compound & space group & method & remark & ΔHf [eV per atom] & expt. \\
\hline
MnRhPtAl & #216 & MS0 & - & -0.90 & - \\
TaRu3B & #221 & HSE06 hybrid DFT & doubtful: it includes the strain energy of another functional's geometry & -0.49 & - \\
CdHg2TeSSe & P21 & GAM & - & -0.17 & - \\
AuPdIn2 & #6 & DFT (PBEsol) & doubtful: it relaxed to a cell whose proportions differ from the given one's by over 8% & -0.33 & - \\
LaSc4P4As & #44 & HSE06 hybrid DFT & - & -1.63 & - \\
Cu2AlInW4O16 & #5 & mBEEF & doubtful: it includes the strain energy of another functional's geometry & -2.09 & - \\
BaMgPt2O6 & #38 & DFT (PBEsol) & - & -1.39 & - \\
Cu3PS4 & #121 & RPA@r2SCAN & - & -0.44 & - \\
LiCaN & P42/mmc & r2SCAN meta-GGA & - & -0.79 & LiCaN (Pnma): formation enthalpy -217 kJ/mol (powder, high-temperature oxide melt drop solution calorimetry) \\
MgCdZnO3 & #156 & r2SCAN meta-GGA & - & -1.87 & - \\
ZrMoSi2 & #26 & DFT (PBEsol) & - & -0.57 & - \\
Hg4S2SeTe & #38 & DFT-LDA & - & -0.22 & - \\